First-principles data

## barium scandium oxide (Ba3Sc4O9) [R-3]
r²SCAN results
G-modulus: 67 GPa
E: 172 GPa

## NdRh2Al10 [Cmcm]
r²SCAN results
remark: 4f moments left out
magnetic moment per atom: 0.00 μB per atom

## Zn3SeS2 [Cc]
r²SCAN results
ρ: 4.56 g/cc
E_compound − E_competing phases: 6 meV/atom
cohesive energy Ec: 3.07 eV per atom

## Ti2Pd2Au [Cmcm], (100) surface
r²SCAN results
work function Φ: 4.85 eV

## SrVSe3 [P21], (100) surface
r²SCAN results
remark: perhaps lowered by a distortion
surface energy per unit area: 0.29 J/m2

## thortveitite-type copper pyroarsenate
r²SCAN+U results
enthalpy of formation: -1.20 eV per atom

## intermetallic NpIrSn [Amm2]
r²SCAN results
max. atomic moment: 3.61 μ_B
saturation magnetisation μ_0M_s: 0.00 T
spin polarization ratio at the Fermi energy (absolute value): 0.00 %
energy change from FM to the most stable non-FM ordering: -13 meV per magnetic atom

## intermetallic Ba2ZnIn3 [Cm]
r²SCAN+rVV10 results
magnetic moment per atom: 0.00 μB per atom

## lutetium molybdenum oxide (Lu2MoO6) [C2/c]
HSE results
remark: without LO-TO splitting
top zone-centre optical mode: 908 cm-1

## intermetallic Zr6FeGa2 [P-62m]
r²SCAN results
atomic volume: 19.9 Å3/atom

## LiYGe [P-62m]
r²SCAN results
ρ: 4.56 g/cc
E_compound − E_competing phases: -88 meV/atom
cohesive energy Ec: 4.02 eV per atom
N(EF): 0.04 per eV per atom

## ordered Hf0.125Zr0.875 [Immm]
r²SCAN, harmonic results
r2SCAN frequency of the lowest optical mode at Γ (negative values denote imaginary frequencies): 72 cm-1
largest vibrational wavenumber at the Brillouin-zone centre (r2SCAN, LO shift omitted): 170 cm-1
ω_min at cell-doubling q-points (r2SCAN, negative if imaginary): 42 cm-1
r²SCAN minimum phonon frequency (negative if imaginary, otherwise set to 0): 0 cm-1
highest lattice vibrational frequency from the r2SCAN meta-GGA: 211 cm-1
first moment of the normalized r2SCAN phonon density of states: 125 cm-1

## hcp gadolinium
r²SCAN results
enthalpy of formation: 0.00 eV per atom

## L12 TaRh3 [Pm-3m]
revTPSS results
enthalpy of formation: -0.62 eV per atom

## calcium lead titanium oxide (CaPbTi2O6) [Amm2]
r²SCAN results
ρ: 5.72 g/cc
E_compound − E_competing phases: 13 meV/atom
cohesive energy Ec: 6.11 eV per atom

## Ca2LaFe2GaO8 [Pm]
r²SCAN results
bulk modulus B0: 152 GPa

## intermetallic MoCo3(11-23) slab [P-6m2]
r²SCAN results
work function Φ: 4.19 eV

## copper aluminum selenide (Cu3AlSe4) [I-42m]
r²SCAN results
ρph(300 K) along the best-conducting direction (r2SCAN, SOC-corrected where applicable): 37.49 uOhm cm

## LaNdSe3 [Pnma]
HSE results
remark: 4f levels left out
calculated energy band gap: 1.20 eV

## zirconium titanium oxide (ZrTi2O) [Cmmm], (1 0 0)-oriented surface
r²SCAN results
work function Φ: 3.92 eV

## double perovskite Ba2NiMoO6
r²SCAN+rVV10 results
enthalpy of formation: -2.59 eV per atom

## orthorhombic ZnSb [Pbca]
r²SCAN results
atomic volume: 24.4 Å3/atom
measured: volume 24.41 Å³/atom (diffraction)

## sodium actinium selenide (NaAc3Se4) [Cmmm]
r²SCAN+rVV10 results
ρ: 6.95 g/cc
E_compound − E_competing phases: 18 meV/atom
cohesive energy Ec: 5.01 eV per atom
N(EF): 0.36 per eV per atom

## Cs(H2SeO3)(HSeO3) [P1]
r²SCAN+rVV10 results
bulk modulus B0: 23 GPa

## calcium magnesium antimonide (CaMg5Sb4) [P-3m1], temperature: 900, bands: hse06, doping: 19
Boltzmann transport with scattering in proportion to the density of states (r²SCAN's bands fitted to HSE06's, with spin-orbit coupling) results
thermoelectric power for 10¹⁹ electrons/cm³ at 900 K in the DOS scattering model: -381 uV/K
Seebeck coefficient at 900 K and a hole concentration of 10¹⁹ cm⁻³ (scattering rate proportional to the DOS): 246 uV/K

## calcium gallogermanate (Ca3Ga2Ge4O14) [C2], (1 0 0)-oriented surface
r²SCAN results
surface energy per unit area: 0.92 J/m2

## intermetallic ZrIn [P4/mmm]
r²SCAN results
ρph(300 K) along the best-conducting direction (r2SCAN, SOC-corrected where applicable): 11.90 uOhm cm

## strontium oxide (SrO3) [Aea2], (1 0 0)-oriented surface
r²SCAN results
surface energy per unit area: 0.55 J/m2

## Sr4As2O [I4/mmm]
ensemble Monte Carlo (on r²SCAN's valleys corrected by HSE06) results
mean electron velocity over the first 50 nm of travel (E = 20 kV/cm): 0.23 10⁷ cm/s
electron drift velocity under an applied field of 20 kV/cm: 0.242 10⁷ cm/s

## α-manganese molybdate(1 1 0) slab [C2/m]
r²SCAN+U results
surface energy per unit area: 0.26 J/m2

## intermetallic NdCu4Ag(2 1 1) slab [F-43m]
r²SCAN results
surface energy per unit area: 1.43 J/m2

## SnO(SO4) [Pnma]
HSE results
enthalpy of formation: -1.41 eV per atom